Computed values

Crystal  Symmetry  Case  Functional  Remark  Result  experimental value
monoclinic Sb4O2S2TeSe  No. 8  -  r2SCAN+D3(BJ)-ATM  -  volume 24.1 Å3/atom  -
rhombohedral Zr3SeS5  No. 146  -  GW (G₀W₀@r2SCAN)  -  calculated band gap 1.77 eV  -
cubic Ti3Pt  No. 223  pressurized to 3 GPa  LDA  -  near-Fermi-level density of states (DOS, window half-width ≈ 0.2 eV) 1.160 states/eV per atom  -
Li2MgCdAs2  P-4m2  -  revPBE0  -  calculated band gap 2.34 eV  -
rhombohedral Co  No. 166  -  LDA  -  volume 10.0 Å3/atom  Co (Fm-3m): volume 11.17 Å³/atom (diffraction)
tetragonal Mg2PbZnSe4  No. 121  -  LDA  -  C13 46.71 GPa; C33 41.56 GPa; C44 12.01 GPa; isotropic Poisson ratio (VRH) 0.448; polycrystalline P-wave velocity 3.277 km s⁻¹; polycrystalline shear wave velocity 1.009 km s⁻¹  -
tetragonal Hg2SiTe4  No. 121  -  PBEsol  -  C13 22.09 GPa; C33 33.11 GPa; C44 19.66 GPa; isotropic Poisson ratio (VRH) 0.289; polycrystalline P-wave velocity 2.516 km s⁻¹; polycrystalline shear wave velocity 1.371 km s⁻¹  -
rhombohedral GeMoTe3  No. 148  -  r²SCAN  doubtful: it includes the strain energy of another functional's geometry  E_form -0.10 eV per atom  -
trigonal VW3CN3  No. 156  -  PBEsol+DMFT  -  calculated band gap 0.00 eV  -
HgYAuGa  F-43m  -  r²SCAN  -  E_form -0.49 eV per atom  -
tetragonal Ir3NiSi2  No. 115  -  LDA  -  volume 13.8 Å3/atom  -
infinite-layer SrCuO2  -  +0.75% strain applied along the [100] axis  r²SCAN  -  calculated band gap 0.00 eV  unstrained SrCuO2 (phase not stated): optical gap 1.8 eV (charge-transfer gap)
trigonal HfV2S2Se4  No. 156  -  rVV10  -  bulk modulus K 40 GPa  -
Ir4Mg3In5  P-43m  -  r2SCAN+rVV10  -  near-Fermi-level density of states (DOS, window half-width ≈ 0.4 eV) 0.377 states/eV per atom  -
tetragonal In2AlN3  No. 119  (001) plane strained biaxially by +0.75%  r2SCAN-L  -  volume 13.9 Å3/atom  -
tetragonal ZnMnSn  No. 129  at the lattice parameters of MgMnSn  PBEsol+SOC  -  net magnetic moment μ 1.15 Bohr magnetons per atom  -
cubic Sc6TaNbO2  No. 225  -  r2SCAN+SOC  -  near-Fermi-level density of states (DOS, window half-width ≈ 0.2 eV) 1.173 states/eV per atom  -
1T-HfSe2  No. 164  shear strain of +3.6% between the [1-100] and [11-20] directions  r2SCAN+rVV10  -  calculated lowest direct bandgap 1.513 eV  unstrained HfSe2 (1T, P-3m1): smallest direct gap 2.02 eV (reflectivity)
Zr2CO  P4/mmm  -  r2SCAN+rVV10  -  volume 12.4 Å3/atom  -
rhombohedral Ir4P4Te3S  No. 146  (0001) plane strained biaxially by -1.5%  BLYP  -  strain-induced change in total energy 6.608 meV atom⁻¹; mean in-plane stress σ_∥ (positive = tensile) -3.717 GPa  -
tetragonal RbNa2SbO4  No. 121  (001) plane strained biaxially by +3%  HISS  -  calculated band gap 5.23 eV  -
orthorhombic Sc4As3S  No. 65  at the lattice parameters of Sc4As3Se  PBEsol  -  calculated band gap 0.00 eV  -
tetragonal PtNi4  No. 87  -3% strain applied along the [110] axis  HSE06  -  net magnetic moment μ 0.79 Bohr magnetons per atom  -
orthorhombic TiFeB2  No. 38  -  SevenNet-l3i5 (machine-learned potential)  without LO-TO splitting  highest-frequency Γ mode without LO–TO splitting 743 cm-1  -